First-principles data

[HSE06] Sr2CrNbO6 (C2/m, #12): calculated direct band gap = 3.71 eV
[HSE06] α-BaCu2Se2: calculated bandgap energy = 1.69 eV; vs experimental value: optical gap 1.8 eV (roughly, at room temperature, by optical transmission and diffuse reflectance, on a polycrystal)